trigonal Ga2B4N3P3 (P3m1, No. 156); HSE06; atomic volume 11.0 Å^3/atom
rhombohedral Co3RuNb2 (R-3m, No. 166); MACE-MPA-0 (machine-learned potential); elastic stiffness coefficient c44 76.17 GPa; Poisson's ratio (Voigt–Reuss–Hill average) 0.364; longitudinal acoustic velocity (polycrystalline average) 6.132 km s⁻¹; polycrystalline transverse sound velocity 2.833 km s⁻¹; Debye characteristic temperature from elastic data 399.8 K
Xe (Im-3m), +3.6% shear strain between [001] and [110]; HSE06+D3; mean nearest-neighbour distance 4.483 Å; d_min(Xe–first shell) 4.483 Å; longest Xe–neighbour distance in the first coordination sphere 4.637 Å
rhombohedral Pd4Au (R-3m, No. 166); EAM (force field); Debye characteristic temperature from elastic data 240.1 K
TaTiMoPd (P4mm); PET-MAD-S 1.6 (machine-learned potential); atomic volume 16.2 Å^3/atom
tetragonal GaBiAg2S4 (I-42m, No. 121); WC (remark: doubtful: it includes the strain energy of another functional's geometry); formation energy from the elements -0.30 eV per atom
hexagonal tungsten carbide (WC) (P6_3/mmc, No. 194); rSCAN; atomic volume 10.5 Å^3/atom [measured: WC (P-6m2): volume 10.32 Å³/atom (diffraction)]
orthorhombic Al4CuNiRh2 (Amm2, No. 38), pressure: 10 GPa; r2SCAN; atomic volume 12.2 Å^3/atom